Calculated properties

GeSi₄ (C2/m) by r²SCAN+SOC => atomic volume 21 Å3/atom
ScBa₂Cu₃O₇ (Pmmm), at 2 GPa by MACE-MPA-0 (machine-learned potential) => atomic volume 13 Å3/atom
Sn₄C₃Ge (P3m1), +0.75% biaxial strain in the (11-20) plane by DFT-LDA => atomic volume 18 Å3/atom
10H-SiC (P3m1), at 15 GPa by PET-MAD-S 1.6 (machine-learned potential) => atomic volume 10 Å3/atom [measured: SiC (P3m1) at ambient pressure: volume = 10.34 Å³/atom (diffraction)]